Simulation summary

According to PET-OMAD-S (machine-learned potential), Y6ScGaN8 [R-3m] has a volume of 13.3 Å³/atom.
At the r²SCAN level, ZrNbN2 [P-6m2] (+0.5% biaxial strain in the (0001) plane) shows a volume of 11.5 Å³/atom.
According to revPBE+D3(BJ), wurtzite aluminum nitride [P6_3mc] has a volume of 10.2 Å³/atom. Experiment gives AlN (P63mc) a volume of 10.43 Å³/atom (diffraction).
According to GGA-PBEsol, ordered Hf0.5Zr0.5C [R-3m] (-2% biaxial strain in the (0001) plane) has a volume of 12.1 Å³/atom.
According to SCAN, PdPt3GeSi3 [Pm] has a volume of 15.0 Å³/atom.
According to rigid-ion Morse (force field), SrCaSn2O6 [Fm-3m] (at 7.5 GPa) has a volume of 12.7 Å³/atom.
At the PET-OMAD-S (machine-learned potential) level, Cu6ZnGe (copper zinc germanide) [P-6m2] (-1.6% biaxial strain in the (0001) plane) shows a volume of 11.7 Å³/atom.
According to GGA-PBEsol, Sr3SiSe [P3m1] has a volume of 33.3 Å³/atom.
According to GGA-PBE, ordered Cs0.5Rb0.5SnCl3 [P4/mmm] has a volume of 35.5 Å³/atom.
According to GGA-PBEsol, SiSb [P-6m2] has a volume of 21.3 Å³/atom.
According to SevenNet-0 (machine-learned potential), RuCoSn2 [P21] has a volume of 16.9 Å³/atom.
At the MACE-MPA-0 (machine-learned potential) level, Ba2LiScO4 (barium lithium scandium oxide) [P4/mmm] (+1% biaxial strain in the (001) plane) shows a volume of 17.9 Å³/atom.